DFT-HSE06 run on Ruddlesden-Popper Ba2PbO4 (I4/mmm) finished: calculated direct gap E_g^dir = 3.17 eV, calculated fundamental gap including spin–orbit effects = 2.46 eV; vs expt.: band gap 1.45 eV (powder, diffuse reflectance)
DFT-r2SCAN run on GaIn3O6 (R-3, #148) finished: ε_elec from r2SCAN = 4.23
DFT-r2SCAN run on SnMg7Ag24F48 (P-1, #2) finished: ρ_calc = 5.88 g/cc, E_hull (compound itself excluded from the hull) = 33 meV per atom, energy of cohesion = 3.56 eV atom⁻¹, DOS at the Fermi level = 0.36 per eV per atom
DFT-r2SCAN run on pyrite platinum diphosphide finished: calculated energy gap = 1.3 eV
DFT-r2SCAN run on U2O5 (Pbam) finished: shear modulus μ = 63 GPa, Young's modulus (Y) = 168 GPa
DFT-r2SCAN run on SnHfSe (P4/nmm, #129), (101) surface plane finished: surface formation energy = 0.5 J/m²
the study of a defect (r2SCAN, against HSE06's band edges) run on AgCu2SbSe4 (I-42m), interstitial N finished: mid-gap defect formation energy in the most favourable chemical-potential limit = 3.73 eV, interstitial E_f at E_F = E_g/2 (elemental chemical potential) = 2.70 eV
DFT-r2SCAN run on Be8Zn8CuGe16N32 (P2, #3), treated as non-magnetic finished: heat of formation = -0.4 eV atom⁻¹
DFT-r2SCAN run on Pd4Al3Si (R3) finished: bulk elastic modulus = 170 GPa
r2SCAN+rVV10 run on La3N2 (P-3m1, #164), (10-13) surface plane finished: surface formation energy = 0.8 J/m²
DFT-r2SCAN run on W2CuLaO8 (P-1, #2) finished: heat of formation = -2.5 eV atom⁻¹
r2SCAN+rVV10 run on ThSi2-type YSi2 (I41/amd), (107) surface finished: surface formation energy = 0.8 J/m²
DFT-r2SCAN run on SnBe2GeP4 (I-4, #82) finished: ρ_calc = 3.70 g/cc, E_hull (compound itself excluded from the hull) = 14 meV per atom, energy of cohesion = 3.84 eV atom⁻¹
DFT-r2SCAN run on MgMo2O7 (magnesium dimolybdate) (P21/c, #14), Se interstitial (Se_i) finished: binding energy E_b of one inserted Se atom = -1.58 eV, effective volume of one added selenium atom = 15.5 Å3, change in total cell magnetisation on addition of one selenium atom = 0.00 Bohr magnetons
DFT-r2SCAN run on Rh4MgLa2Ge3 (P-4m2, #115), (103) surface plane finished: surface formation energy = 1.3 J/m²
DFT-r2SCAN run on NiZr2Ge (P21/m, #11), (10-1) surface plane, treated as non-magnetic finished: surface formation energy = 1.8 J/m²
DFT-r2SCAN run on chalcopyrite ZnGeSb2, (110) surface plane (remark: on (110), O next to Ge, H to Sb) finished: H2O dissociation barrier starting from the gas-phase molecule at the r2SCAN level = 0.42 eV, dissociation barrier of adsorbed H2O (r2SCAN) = 1.06 eV, E_TS(H2O dissociation, r²SCAN) = 0.424 eV, r²SCAN co-adsorption energy of adjacent H2O fragments = -0.55 eV
r2SCAN+U run on double perovskite MoFeCa2O6 finished: magnetic moment = 0.4 Bohr magnetons per atom; vs expt.: saturation moment per atom 0.37 μB (monoclinic double perovskite, ceramic, SQUID magnetometry)
DFT-r2SCAN run on Nb6Mn3O11 (P-3m1, #164) finished: bulk elastic modulus = 196 GPa
r2SCAN, averaged at 300 K, over all directions run on AlNaP2S6 (Fdd2, #43) finished: average hole effective mass = 3.68 m_e
the study of doping limits (r2SCAN+rVV10, against HSE06's band edges) run on zinc-blende aluminum phosphide (F-43m, #216) finished: E_C − E_F at the n-type doping limit = -1.04 eV, VBM-referenced Fermi energy at the hole-doping limit = -0.06 eV, lower of the n-type and p-type doping limits = -1.04 eV
DFT-r2SCAN run on Nb3HfC4 (Pm-3m, #221), F interstitial (F_i) finished: change in total cell magnetisation on addition of one fluorine atom = 0.00 Bohr magnetons
DFT-r2SCAN run on Ti4GaN3 (P63/mmc, #194), (10-10) surface plane finished: ΔE_ads of undissociated H2 at the r²SCAN level = -0.24 eV
DFT-PBEsol run on CoGe2 (cobalt digermanide) (Cmce, #64), (311) surface plane, treated as non-magnetic finished: surface formation energy = 1.4 J/m²
r2SCAN+rVV10 run on SnCaF6 (Fm-3m, #225) finished: ρ_calc = 3.06 g/cc, E_hull (compound itself excluded from the hull) = 15 meV per atom, energy of cohesion = 4.68 eV atom⁻¹
DFT-r2SCAN run on Ti4TaC5 (I4/m) finished: bulk elastic modulus = 279 GPa
DFT-r2SCAN run on SnTi2PbO6 (P4mm, #99), (001) surface plane finished: surface formation energy = 0.5 J/m²
DD-r2SCANH with spin-orbit coupling run on ZrSeS (P21/m, #11) finished: DD-r2SCANH minimum direct gap minus fundamental gap = 0.22 eV
DFT-r2SCAN run on AuCu3-type Pd3Lu finished: ρ_calc = 12.36 g/cc, E_hull (compound itself excluded from the hull) = -156 meV per atom, energy of cohesion = 5.08 eV atom⁻¹, DOS at the Fermi level = 0.50 per eV per atom
r2SCAN+rVV10 run on CrPr2N3 (Immm, #71) finished: bulk elastic modulus = 158 GPa
DFT-HSE06 run on HgAg2GeSe2S2 (Pmn21, #31) finished: cell volume per atom = 25 A^3/atom
DFT-r2SCAN run on AgSbTe (Pnma) finished: magnetic moment = 0.0 Bohr magnetons per atom